Calculated properties

Crystal; Space group; experiment; Method; Calculated E_gap [eV]
Sb2Te3; P-3m1; Sb2Te3 (rhombohedral tetradymite-type, R-3m): band gap 0.24 eV (300 K, tunnelling spectroscopy); HISS; 0.65